{"compound": "Sc2Ni3P4", "space_group": "P-4m2", "method": "r²SCAN", "average volume per atom [Å³ per atom]": 13.9}
{"compound": "calcite CaCO3", "space_group": "R-3c", "method": "r2SCAN+rVV10", "average volume per atom [Å³ per atom]": 12.1, "observed": "volume 12.20 Å³/atom (diffraction)"}
{"compound": "Hf6Ni16Ge7", "space_group": "Fm-3m", "method": "r²SCAN", "average volume per atom [Å³ per atom]": 13.1}
{"compound": "ordered In0.25Ga0.75Te", "space_group": "P6_3mc", "method": "r²SCAN", "average volume per atom [Å³ per atom]": 33.2}
{"compound": "IrAl5", "space_group": "I4/mcm", "method": "r²SCAN", "average volume per atom [Å³ per atom]": 16.6}
{"compound": "AlAsO4", "space_group": "I-4", "method": "r²SCAN", "average volume per atom [Å³ per atom]": 16.3, "observed": "AlAsO4 (P3121): volume 13.63 Å³/atom (293 K, diffraction)"}
{"compound": "HfSnO4", "space_group": "Cmmm", "method": "r2SCAN+U", "average volume per atom [Å³ per atom]": 12.3}
{"compound": "SmCoO3", "space_group": "Pnma", "method": "r²SCAN", "average volume per atom [Å³ per atom]": 10.6, "observed": "volume 10.59 Å³/atom (diffraction)"}
{"compound": "ScRuB4", "space_group": "Cmmm", "method": "r²SCAN", "average volume per atom [Å³ per atom]": 9.4}
{"compound": "V12AuGa3", "space_group": "Pmmm", "method": "GGA-PBEsol", "average volume per atom [Å³ per atom]": 13.3}
{"compound": "ordered Sr0.25Ca0.75O", "space_group": "C2/m", "method": "r2SCAN+U", "average volume per atom [Å³ per atom]": 14.6}
{"compound": "As4S10", "space_group": "R3c", "method": "r²SCAN", "average volume per atom [Å³ per atom]": 32.2}
{"compound": "Ba2Ga3Sn", "space_group": "Fmmm", "method": "r²SCAN", "average volume per atom [Å³ per atom]": 30.4}
{"compound": "SrBiSb", "space_group": "P2_1/m", "method": "r2SCAN+rVV10", "average volume per atom [Å³ per atom]": 32.6}
{"compound": "ordered TlSe0.5S0.5", "space_group": "Fmmm", "method": "rev-vdW-DF2", "average volume per atom [Å³ per atom]": 27.6}
{"compound": "MnFe5", "space_group": "Cmmm", "method": "r²SCAN", "average volume per atom [Å³ per atom]": 12.3}
{"compound": "Hf2NbTc3", "space_group": "P4/mmm", "method": "r²SCAN", "average volume per atom [Å³ per atom]": 16.7}
{"compound": "In2SbSe", "space_group": "P4/mmm", "method": "r2SCAN+rVV10", "average volume per atom [Å³ per atom]": 26.1}
{"compound": "MgTi4N5", "space_group": "Immm", "method": "r²SCAN", "average volume per atom [Å³ per atom]": 9.5}
{"compound": "Sc6Ni2Cd", "space_group": "Immm", "method": "r²SCAN", "average volume per atom [Å³ per atom]": 20.3}
{"compound": "MgPt2Sn2", "space_group": "P-3m1", "method": "r2SCAN+rVV10", "average volume per atom [Å³ per atom]": 19.7}
{"compound": "Al2(SeO4)3", "space_group": "R-3", "method": "r²SCAN", "average volume per atom [Å³ per atom]": 13.1}
{"compound": "BaCu(AsO4)F", "space_group": "P212121", "method": "r2SCAN+U", "average volume per atom [Å³ per atom]": 13.8}
{"compound": "Y2Ga3", "space_group": "I4/mmm", "method": "r²SCAN", "average volume per atom [Å³ per atom]": 21.5}
{"compound": "Li4Ni3Ti5O16", "space_group": "P2/m", "method": "r2SCAN+U", "average volume per atom [Å³ per atom]": 10.3}
{"compound": "Sc3Sb2S", "space_group": "P-3m1", "method": "r²SCAN", "average volume per atom [Å³ per atom]": 22.7}
{"compound": "HgTl2O", "space_group": "R3m", "method": "r²SCAN", "average volume per atom [Å³ per atom]": 25.1}
{"compound": "Pr2Ni2Cd", "space_group": "P4/mbm", "method": "r²SCAN", "average volume per atom [Å³ per atom]": 21.8, "observed": "volume 21.60 Å³/atom (diffraction)"}
{"compound": "La3InSe6", "space_group": "Cmc2_1", "method": "r2SCAN+rVV10", "average volume per atom [Å³ per atom]": 30.1}
{"compound": "Pt2SnBi", "space_group": "P-6m2", "method": "r²SCAN", "average volume per atom [Å³ per atom]": 21.6}
{"compound": "TlSrI3", "space_group": "Cmcm", "method": "rev-vdW-DF2", "average volume per atom [Å³ per atom]": 42.4}
{"compound": "AgCuAl2Te4", "space_group": "I-4", "method": "r2SCAN+rVV10", "average volume per atom [Å³ per atom]": 28.6}